Simulation summary

Calculations on the gallium aluminum nitride GaAl3N4 (space group P-4m2) (biaxial ε_∥ = +2%, (100) plane) with ωB97X yield a calculated VBM–CBM gap of 9.45 eV. Measurements on GaAl3N4 (alloy, P63mc) find a band gap of 5.2 eV (film, doped, 295 K, photoluminescence). Calculations on CsNa2Bi intermetallic (space group Pmmn) (-1% strain applied along the [010] axis) with PBEsol yield a lowest zone-centre optic mode frequency (negative when imaginary) of 37.97 cm-1. With HSE06, we obtain for HgBeGe2P4 (space group I-4) a bulk modulus of 85 GPa. With LAK, we obtain for the hafnium gallium nitride Hf2GaN (space group P63/mmc) (+0.5% strain applied along the [1-100] axis) a D(E) averaged from about 0.2 eV below to about 0.2 eV above E_F of 0.287 states/eV per atom. Calculations on InGa5Al2P8 (space group R3m) with r2SCAN yield a D_calc of 3.783 g/cm³, an average nearest-neighbor distance of 2.371 Å, an a of 3.898 Å, a lattice parameter c of 76.58 Å and an average P-site bond length (4 nearest neighbors) of 2.390 Å. Calculations on calcium indium oxide (space group Fd-3m) with LDA yield a m_e* of 0.30 m_0. Calculations on famatinite-type GaIn3As4 (space group I-42m) with PET-OMAD-S (machine-learned potential) yield an elastic constant C44 of 35.33 GPa, a ν_H of 0.293, an empirical Vickers hardness estimate of 4.007 GPa, a polycrystalline P-wave velocity of 4.046 km s⁻¹, a transverse wave speed c_T in a polycrystalline solid of 2.190 km s⁻¹ and a θ_D^el of 243.2 K. With r2SCAN, we obtain for the titanium hafnium silicide TiHfSi2 (space group Pmc21) a D_calc of 7.366 g/cm³, an average nearest-neighbor distance of 2.525 Å, an a of 3.704 Å, a b-axis length of 5.122 Å, a lattice parameter c of 6.715 Å and an average Hf-site bond length (7 nearest neighbors) of 2.695 Å. With PBEsol, we obtain for Al7As3Sb4 (space group R3m) a heat of formation of -0.22 eV/atom. Calculations on the indium gallium yttrium nitride InGaY4N6 (space group Cm) with r2SCAN yield a D_calc of 5.444 g/cm³, an average nearest-neighbor distance of 2.154 Å, an a of 11.93 Å, a b-axis length of 3.800 Å, a lattice parameter c of 8.404 Å and a lattice parameter β (conventional cell) of 92.12 degrees. With PBEsol, we obtain for NaCl-type baria (remark: without LO-TO splitting) a highest optical phonon frequency at Γ of 78 cm-1. Experiment gives it a highest zone-centre phonon of 146 cm⁻¹ (infrared TO mode). With HSE06, we obtain for Cs2Ac2SeS3 (space group Pm) a calculated VBM–CBM gap of 3.40 eV. Calculations on α-BaZrP2O8 (space group C2/m) with PBEsol yield an average volume per atom of 14.9 Å³/atom. With HSE06, we obtain for LiAuTe (space group P63mc) an average volume per atom of 22.2 Å³/atom. Calculations on Cu2AgSbTe4 (space group I-42m) (+1.5% biaxial (110) strain at constant perpendicular cell length) with HSE06 (remark: doubtful) yield a calculated lowest direct bandgap of 0.277 eV. With r2SCAN, we obtain for L12 Rh3V an a of 3.774 Å, a D_calc of 11.11 g/cm³, an average nearest-neighbor distance of 2.668 Å, a minimum first-shell coordination distance d_min of Rh of 2.668 Å and a largest Rh–ligand distance in the first coordination shell of 2.668 Å. Measurements on Rh3V (Pm-3m) find a = 3.795 Å (L1_2). Calculations on ErPdBi (space group F-43m) with LDA+U yield an average volume per atom of 23.2 Å³/atom. Calculations on CoFeSb (space group P4/nmm) with r2SCAN (remark: without LO-TO splitting) yield a highest optical phonon frequency at Γ of 257 cm-1. With PBEsol, we obtain for Ba2Sr3Pd intermetallic (space group Immm) (biaxial ε_∥ = -2.4%, (001) plane) an average volume per atom of 45.8 Å³/atom. Calculations on RbCsCd2As2 (space group P-3m1) (on the lattice of RbCsZn2As2) with HSE06 yield a lowest zone-centre optic mode frequency (negative when imaginary) of 16.54 cm-1. Calculations on TaNb3Pd8 intermetallic (space group C2/m) with PET-MAD-S 1.6 (machine-learned potential) yield a heat of formation of -0.44 eV/atom. With HSE06, we obtain for AgCuF6 (space group R-3) (+1.2% biaxial strain in the (11-20) plane) a lattice parameter c of 13.73 Å, a D_calc of 4.503 g/cm³, an average nearest-neighbor distance of 1.901 Å, a minimum first-shell coordination distance d_min of F of 1.877 Å, a largest F–ligand distance in the first coordination shell of 2.057 Å and a lattice strain Δd/d_0 of the (11-20) planes of -0.382 %. With LDA, we obtain for FeB (space group P-6m2) (+0.75% biaxial strain in the (11-20) plane) a D(E) averaged from about 0.2 eV below to about 0.2 eV above E_F of 0.428 states/eV per atom, an average Fermi velocity of 3.713 10⁵ m/s, a total energy per atom referenced to zero strain of 1.783 meV per atom and a mean in-plane stress (negative in compression) of 4.945 GPa. With N12, we obtain for Co4Al4SiGe (space group C2/m) an average volume per atom of 12.8 Å³/atom.